DFT results

SrZnSb₂(0 0 1) slab [Pnma], 11.0 Å thick film
functional: r2SCAN
surface energy: 0.66 J m-2

Mg₂Mo₄Ni₅Rh [I4/mmm]
functional: MACE-MPA-0 (machine-learned potential)
isotropic aggregate VS: 2.960 km/s
θD from elastic constants: 412.6 K

FeCoNiGa [I-4m2]
functional: PBEsol
lattice parameter a: 3.697 Å
unit cell dimension c: 6.576 Å

Cs₂WBr₆(1 1 1) slab [Fm-3m], 6.1 Å thick film
functional: PBEsol
density of states N(E) averaged over approximately EF ± 0.2 eV: 1.388 states/eV per atom

Co4NiPtAl6 [C2/m]
functional: PBEsol
density of states N(E) averaged over approximately EF ± 0.4 eV: 0.478 states/eV per atom
DOS spin polarization near EF: 16.06 %
polycrystalline shear modulus in the Voigt-Reuss-Hill approximation: 92.58 GPa
Hill-averaged Young's modulus: 238.4 GPa
highest zone-center phonon frequency of the computed cell: 402.3 1/cm
largest atomic spin magnetic moment: 0.541 Bohr magnetons

Cs2SnHg2Te4 [C2/m]
functional: HSE06
theoretical minimum vertical band gap: 1.310 eV

Cd₂Zn₄S₂TeSe₃ [C2]
functional: PET-OMat-S (machine-learned potential)
average volume per atom: 22.7 Å³/atom

Ba₃RuFe₂O₉ [P-3m1]
functional: SevenNet-0 (machine-learned potential)
average volume per atom: 13.5 Å³/atom

B2 ThSb
functional: HSE06
theoretical bandgap: 0.00 eV

DyTlSe₂(11-20) slab [R-3m], 4.1 Å thick film
functional: PBEsol
surface energy: 0.51 J m-2

Zn₂InPN₄ [Pmn2₁], substitutional Fe on the Zn site, site fraction 1/8
functional: r2SCAN
total spin magnetic moment of the cell: 4 Bohr magnetons
largest atomic spin magnetic moment: 3.286 Bohr magnetons

CaRh₂Si₂ [I4/mmm], substitutional Al on the Si site, site fraction 1/10
functional: r2SCAN
density of states N(E) averaged over approximately EF ± 0.4 eV: 0.330 states/eV per atom

Ga2Al2Te5Se [P1]
functional: PBEsol
average volume per atom: 29.7 Å³/atom

Ir3ZnGa2 [P4/mmm]
functional: r2SCAN
lattice parameter a: 3.016 Å
unit cell dimension c: 9.026 Å

CeNi₂Al₃ [P6/mmm], substitutional K on the Ce site, site fraction 1/6
functional: r2SCAN+rVV10+SOC
density of states N(E) averaged over approximately EF ± 0.4 eV: 1.173 states/eV per atom

BC8 Si, substitutional Pb dopant, site fraction 1/64
functional: HSE06
remark: doubtful
theoretical widest gap in the density of states around EF: 0.222 eV
theoretical gap between the highest occupied and lowest unoccupied levels: 0.222 eV
measured: undoped Si (Ia-3): band gap = 0.03 eV (far-infrared transmission)